Computed values

formula & symmetry & case & method & remark & magnetic moment per atom [μB/atom] & observed \\
\hline
Pd3Ni2 & C2/c & spins ferromagnetic & PBEsol & - & 0.51 & - \\
neodymium cuprate & #139 & at 3 GPa & PBEsol & - & 0.80 & - \\
Sc$_3$CoCu$_2$ & #123 & - & TM & - & 0.06 & - \\
manganese molybdate & #15 & - & SCAN+rVV10 & not the ground state & 0.83 & - \\
ReNi$_2$Pd$_2$Cu$_3$ & #99 & - & PBEsol+SOC & - & 0.12 & - \\
TbPdC$_2$ & #38 & - & PBEsol & - & 1.45 & - \\
CrB-type manganese monoboride & - & +0.8% biaxial strain in the (010) plane & r2SCAN & - & 1.01 & unstrained MnB (Cmcm): saturation moment per atom 0.77 μB (10 K, vibrating-sample magnetometry) \\
Mn$_4$C & #221 & - & PBEsol & doubtful & 0.03 & - \\
FeNbO$_3$ & #148 & - & PBEsol & - & 0.61 & - \\
CrZr$_2$NbN$_4$ & #119 & - & r2SCAN & - & 0.42 & - \\
Bi$_2$RuFeO$_6$ & #123 & at 20 GPa & HSE12s & doubtful: the run may have ended in a false, metastable or unconverged electronic or spin state & 0.52 & - \\
Y2Co5As2 & P4/mmm & - & r2SCAN & - & 0.55 & - \\
VSe & P63/mmc & +2.4% biaxial strain in the (10-10) plane, other dimensions held & LDA & not the ground state & 1.38 & - \\
CoCu$_2$ & #164 & +3% biaxial strain in the (0001) plane, other dimensions held & r2SCAN & - & 0.60 & - \\
Cu$_6$Fe$_2$SnS$_8$ & #115 & - & PBEsol & not the ground state & 0.30 & - \\
HfPtVS$_6$ & #163 & - & HSE06+D3(BJ) & - & 0.11 & - \\
Sr3Fe2O4Br2 & I4/mmm & on the lattice of Sr3Fe2O4Cl2 & r2SCAN & - & 0.69 & - \\
Cu4MnSi2S7 & C2 & - & PBEsol & - & 0.36 & - \\
RbCrSe$_2$ & #166 & spins up-up-down-down & LDA & - & 0.00 & - \\
Mn2AgAl3 & P4/mmm & - & PBEsol & - & 0.68 & - \\
TiCo$_4$Ir & #216 & - & mBEEF & doubtful & 1.06 & - \\
Ti$_5$Co & #123 & - & HSEsol & - & 0.05 & - \\
vanadium dioxide & #225 & on the lattice of WO2 & r2SCAN & - & 0.33 & - \\
HfV & Pm-3m & spins parallel & LDA & - & 0.47 & - \\
CrRuCo4Al2 & R-3m & - & optB88-vdW & - & 0.95 & - \\
Zn$_4$MnSe$_4$Te & #82 & on the lattice of Cd4MnSe4Te & HSE06 & - & 0.50 & - \\
FePt$_2$Ni & #10 & - & SCAN+rVV10 & - & 1.16 & - \\
Sc$_2$Mn$_3$Fe & #194 & - & HSE06 & - & 2.18 & - \\
IrCo$_3$Ni & #44 & - & rVV10 & - & 0.00 & - \\
V$_4$Mo$_3$Ni & #123 & - & LDA & - & 0.00 & - \\
Co3Fe2Pt & P3m1 & - & HSE06 & - & 2.11 & - \\
TmIn3 & Pm-3m & - & PBEsol+SOC & - & 0.26 & - \\